Mo2Ag2Cu [I4mm], +2.4% uniaxial strain along [001] by HISS → calculated band gap 0.00 eV
InAl3PAs3 [Pmm2], at 2 GPa by r²SCAN+D3(BJ)-ATM → lowest optical phonon at the zone centre (negative if imaginary) 59.31 cm⁻¹, mean electronic relative permittivity 8.542, long-wavelength refractive index (mean over directions) 2.923
MoSTe [C2/m], on the lattice of HfSTe by PBEsol+SOC → density of states within about 0.2 eV of the Fermi level 0.941 states/eV per atom, largest spin moment on one atom 0.004 μB
LuInB2O6 [R-3] by r2SCAN → density 6.184 g/cm³, mean distance to the nearest neighbour 1.545 Å, lattice constant a 4.886 Å, lattice constant c 15.87 Å, mean distance from Lu to its 6 nearest neighbours 2.237 Å, mean distance from In to its 6 nearest neighbours 2.177 Å
Sc2WB6 [P6/mmm] by PBEsol → density of states within about 0.2 eV of the Fermi level 0.112 states/eV per atom, shear modulus (Hill average) 243.3 GPa, Young's modulus (Hill average) 552.0 GPa, elastic constant C11 613.9 GPa, elastic constant C12 54.34 GPa, elastic constant C13 128.7 GPa
Si4Ge3C [P-43m] by LDA → volume 17.4 Å³ per atom
Fe5Si [Cmmm] by r2SCAN (remark: without LO-TO splitting) → highest zone-center phonon frequency 348 cm⁻¹
GaAsS4 [I-4], at 3 GPa by r2SCAN → lowest optical phonon at the zone centre (negative if imaginary) 103.8 cm⁻¹, mean electronic relative permittivity 6.146, long-wavelength refractive index (mean over directions) 2.479, birefringence (extraordinary less ordinary index) 0.104
HfVCS [P-6m2], on the lattice of HfNbCS by HSE06 → density of states within about 0.2 eV of the Fermi level 0.344 states/eV per atom
Sc2SrSnO6 [R3] by rigid-ion Morse (force field) → bulk modulus 154 GPa
infinite-layer CaCuO2 by MACE-MPA-0 (machine-learned potential) → volume 12.1 Å³ per atom
KNaTeBr4Cl2 [C2] by r2SCAN → volume 34.8 Å³ per atom
SnTi3S8 [C2/m] by HSE06+D3(BJ) → calculated smallest direct gap 0.899 eV
Y2NiN2 [I4/mmm] by HSE06 (remark: doubtful: it includes the strain energy of another functional's geometry) → formation energy -1.43 eV per atom
zinc aluminate spinel, -1% biaxial strain in the (110) plane by r2SCAN (remark: without LO-TO splitting) → highest zone-center phonon frequency 794 cm⁻¹ [experiment: unstrained ZnAl2O4 (Fd-3m): highest zone-centre phonon 758 cm⁻¹ (single crystal, Raman)]
HfPdGe [P6_3mc] by r2SCAN (remark: doubtful) → resistivity from phonons at 300 K (in the basal plane) 48.41 μΩ cm, resistivity from phonons at 300 K (along c) 125.8 μΩ cm, electron-phonon coupling constant λ 0.415, electrons' mean free path at 300 K 25.82 nm
Cr2AlB [P6_3/mmc] by PBEsol+SOC → density of states within about 0.2 eV of the Fermi level 0.884 states/eV per atom
La5Cu [P4/mmm] by PBEsol → density of states within about 0.4 eV of the Fermi level 1.351 states/eV per atom, highest zone-centre vibration of the computed cell 115.9 cm⁻¹
Cs4AuCuAs2 [C2/m] by r2SCAN (remark: doubtful) → static dielectric constant 12.3
NaTlBa2Br6 [R3] by r2SCAN (remark: without LO-TO splitting) → highest zone-center phonon frequency 132 cm⁻¹
TaAlW2 [Fm-3m] by PBEsol → lowest optical phonon at the zone centre (negative if imaginary) 112.7 cm⁻¹
TiTaNi2Si2 [Amm2] by HSE06 → lowest optical phonon at the zone centre (negative if imaginary) 78.73 cm⁻¹
Zn3V2O8 (zinc orthovanadate) [P-1] by HSE06 → lowest optical phonon at the zone centre (negative if imaginary) 73.08 cm⁻¹
OI2 [I4_1/amd] by TASK → density of states within about 0.4 eV of the Fermi level 0.472 states/eV per atom
Zn2Sn2S3Se [Cm] by N12 → formation energy -0.47 eV per atom
Bi2O2Te (bismuth oxytelluride) [Fmmm] by rMS-RPBEl → density of states within about 0.4 eV of the Fermi level 0.070 states/eV per atom
Zr4V4SiGe3 [I4mm] by PET-MAD-S 1.6 (machine-learned potential) → formation energy -0.76 eV per atom
In2Ga2SbAs3 [Cm] by r2SCAN → highest zone-centre vibration of the computed cell 251.5 cm⁻¹
TiMo2CN2 [Cm] by PBEsol → volume 9.8 Å³ per atom
Sn5CdS6 [C2/m] by PET-OMAD-S (machine-learned potential) → bulk modulus 59 GPa
ScNiAs [F-43m], -1.5% biaxial strain in the (001) plane, other dimensions held by PBEsol → energy relative to the unstrained cell 7.457 meV/atom, mean in-plane stress, positive in tension -4.960 GPa
MgCd3Hg2S6 [P3m1], +1.6% uniaxial strain along [11-20] by B3LYP (remark: without LO-TO splitting) → highest zone-center phonon frequency 355 cm⁻¹